DFT results

In the lab, ZnGa2S4 (I-4) shows a = 5.274, c = 10.44 Å (defect chalcopyrite, 298 K, structure assignment uncertain). At the LAK level, defect chalcopyrite zinc thiogallate (space group No. 82) shows a lattice parameter a of 5.380 Å and a unit cell dimension c of 10.518 Å.
In experiments on KN3 (I4/mcm), a = 6.094, c = 7.056 Å (KHF2 type, tetragonal, X-ray diffraction). At the r²SCAN+D4 level, tetragonal potassium azide shows a lattice parameter a of 6.073 Å and a unit cell dimension c of 6.962 Å.
In the lab, CdSe (P63mc) shows a = 4.3 Å (hexagonal, point group 6mm, single crystal). According to LAK, hexagonal cadmium selenide has a lattice parameter a of 4.408 Å and a unit cell dimension c of 7.203 Å.
As measured, Rh3Sc (Pm-3m) has a = 3.909 Å (diffraction). At the BLYP level, Rh3Sc (space group No. 221) shows a lattice parameter a of 3.989 Å.
Measurements on NiPr (Cmcm) find a = 3.831, b = 10.543, c = 4.369 Å (diffraction, on the paper's own axes). According to BLYP, NiPr (space group No. 63) has a lattice parameter a of 3.946 Å, a cell length b of 10.899 Å and a unit cell dimension c of 4.425 Å.
In experiments on Cu2GeS3 (Cc), a = 6.449, b = 11.319, c = 6.428 Å (on the paper's own axes). At the PBE level, monoclinic copper germanium sulfide shows a lattice parameter a of 6.492 Å, a cell length b of 11.317 Å, a unit cell dimension c of 6.533 Å and a unit-cell angle β of 109.20 deg.
In the lab, Cs2HgSn3Se8 (P212121) shows a = 7.92, b = 12.666, c = 18.538 Å (293 K, diffraction, on the paper's own axes). At the optB88-vdW level, Cs2HgSn3Se8 (space group P212121) shows a lattice parameter a of 8.020 Å, a cell length b of 12.668 Å and a unit cell dimension c of 18.702 Å.
In the lab, IrNb (P4/mmm) shows a = 2.848, c = 3.859 Å (diffraction). At the revTPSS level, IrNb (space group No. 123) shows a lattice parameter a of 2.844 Å and a unit cell dimension c of 3.861 Å.
Experimentally, TaB2 (P6/mmm) has a = 3.078 Å (hexagonal). According to HSE06+D3, AlB2-type tantalum diboride has a lattice parameter a of 3.061 Å and a unit cell dimension c of 3.247 Å.
As measured, ErVO4 (I41/amd) has a = 7.1, c = 6.279 Å (zircon). At the HSE06 level, zircon-type erbium orthovanadate shows a lattice parameter a of 7.066 Å and a unit cell dimension c of 6.219 Å.
In the lab, Na2IrO3 (C2/m) shows a = 5.43, b = 9.4, c = 5.61 Å (single crystal, single-crystal XRD, on the paper's own axes). According to LAK, Na2IrO3 (space group C2/m) has a lattice parameter a of 5.540 Å, a cell length b of 9.373 Å, a unit cell dimension c of 5.555 Å and a unit-cell angle β of 109.62 deg.
According to revPBE+D3, Re4Si7 (space group No. 8) has a lattice parameter a of 22.875 Å, a cell length b of 3.105 Å, a unit cell dimension c of 8.246 Å and a unit-cell angle β of 92.45 deg.